Simulation summary

HSE06 run on trigonal Si3GeSn2 (space group P3m1, No. 156), under biaxial strain of -2.25% in the (0001) plane finished: V/N = 24.2 Å^3/atom
LDA run on monoclinic CsRbTlInTe2 (space group Pm, No. 6) finished: V/N = 39.8 Å^3/atom
PBEsol run on LaCuMnGe2 (space group I-4m2) finished: V/N = 18.0 Å^3/atom
EAM (force field) run on MoWCo6 (space group Cmmm) finished: V/N = 12.3 Å^3/atom
PET-OMAD-S (machine-learned potential) run on ZrNi2P2 (space group P-3m1) finished: V/N = 14.0 Å^3/atom
PBEsol+D3 run on tetragonal MgInAlTe4 (space group I-4, No. 82), under uniaxial strain of -1% in the [100] direction finished: V/N = 31.7 Å^3/atom
MACE-MPA-0 (machine-learned potential) run on cubic BaSrCrTaO6 (space group F-43m, No. 216), at 8 gigapascals (remark: not the ground state) finished: V/N = 12.7 Å^3/atom
PET-OMAD-S (machine-learned potential) run on tetragonal Li2ScBS4 (space group I-4, No. 82) finished: V/N = 18.6 Å^3/atom
r²SCAN run on monoclinic Ba4SrAu2S2O6 (space group C2/m, No. 12) finished: V/N = 20.6 Å^3/atom
PET-OMAD-S (machine-learned potential) run on lonsdaleite silicon, under biaxial strain of +2% in the (11-20) plane finished: V/N = 20.6 Å^3/atom [observed: unstrained Si (Fd-3m): volume 20.02 Å³/atom (diffraction)]
LAK run on MoGeSi (space group P4/mmm) finished: V/N = 14.5 Å^3/atom
r²SCAN run on tetragonal MgYScAu2 (space group I-4m2, No. 119) finished: V/N = 22.3 Å^3/atom
r²SCAN run on trigonal HgZn7S6Te2 (space group P3m1, No. 156), under biaxial strain of +3% in the (0001) plane finished: V/N = 23.4 Å^3/atom
PBEsol run on tetragonal CaMgPd6 (space group P4/mmm, No. 123) finished: V/N = 15.8 Å^3/atom
PBEsol run on monoclinic potassium fluoroselenite (KSeO2F) (space group P21/m, No. 11), under uniaxial strain of -0.8% in the [100] direction finished: V/N = 18.2 Å^3/atom
PET-OMat-S (machine-learned potential) run on tetragonal manganese disilicide (MnSi2) (space group P4/mmm, No. 123) finished: V/N = 13.0 Å^3/atom